Task: estimate the r2SCAN result for orthorhombic PdMgLi2O3 (Pmmn).
Answer: free path beyond which half of the heat is carried at 300 K by the Boltzmann equation in r2SCAN 20.9 nm, mean lattice thermal conductivity with one isotope of each element at 300 K by the Boltzmann equation in r2SCAN 13.00 W/(m K) and share of the heat-carrying phonons' scattering that is by four-phonon collisions at 300 K by the Boltzmann equation in r2SCAN 7 %

Q: What does r2SCAN give for monoclinic Hf3YS6 (C2/m)?
A: The volume is 21.5 Å³/atom.

Q: What does r2SCAN give for tetragonal Y2CeO4Cl2 (I4/mmm)?
A: The formation energy is -3.52 eV/atom.

Q: What does optB86b-vdW give for AgOCN (P21/m)?
A: The volume is 15.0 Å³/atom.
Experimentally, it has a volume of 14.89 Å³/atom (diffraction).

Q: What does rev-vdW-DF2 give for tetragonal Na2CsBAs2 (I4/mmm)?
A: The theoretical least direct gap is 1.82 eV.

Task: estimate the a learned potential, on a structure that the potential relaxed and DFT didn't result for tetragonal RuLaGeO (P4/nmm).
Answer: volume by a learned potential, on a structure that it relaxed and DFT didn't 18.18 Å³ per atom, formation energy by a learned potential, on a structure that it relaxed and DFT didn't -1.836 eV per atom and energy above rivals by a learned potential, on a structure that it relaxed and DFT didn't 80 meV per atom

Q: What does r2SCAN+rVV10 give for orthorhombic Cs2GeBrCl3 (Aem2)?
A: The volume is 35.2 Å³/atom.

Task: estimate the optB86b-vdW result for trigonal Bi2Ca4Te3Cl2 (P-3m1).
Answer: volume 32.4 Å³/atom

Q: What does r2SCAN give for monoclinic RuPS (P21/c)?
A: The density is 6.04 g/cm³, the energy above competing phases is 92 meV/atom and the cohesive energy is 4.90 eV/atom.
When it is measured, the density is 6.04 g/cm³ (arsenopyrite type, 298 K, X-ray density).

Task: estimate the r2SCAN+rVV10 result for Cs2Au (I4/mmm).
Answer: theoretical band gap 0.00 eV

Q: What does r2SCAN give for Sr3TlN (Pm-3m)?
A: The width of the hyperbolic range of photon energy is 0.00 eV, the chroma C* is 2, the lightness L* is 58, the redness a* is 1, the yellowness b* is 2 and the least plasma energy over polarisations is 1.15 eV.

Q: What does PBEsol, at 300 K with vibrations give for Y2AlGe2 (P4/mbm)?
A: The volume at 300 K with vibrations by PBEsol is 20.83 Å³ per atom.

Q: What does HSE06 give for CsBr2F (P4/nmm)?
A: The theoretical band gap is 3.08 eV.

Task: estimate the r2SCAN result for trigonal CdBaLi2Sb2 (P3m1).
Answer: volume 27.2 Å³/atom

Q: What does r2SCAN, averaged at 300 K give for monoclinic Ca5P8 (C2/m)?
A: The mean hole mass is 0.76 mₑ.

Task: estimate the optB86b-vdW result for alpha-As2Te3 (C2/m).
Answer: volume 28.6 Å³/atom
Experiment gives it a volume of 28.25 Å³/atom (diffraction).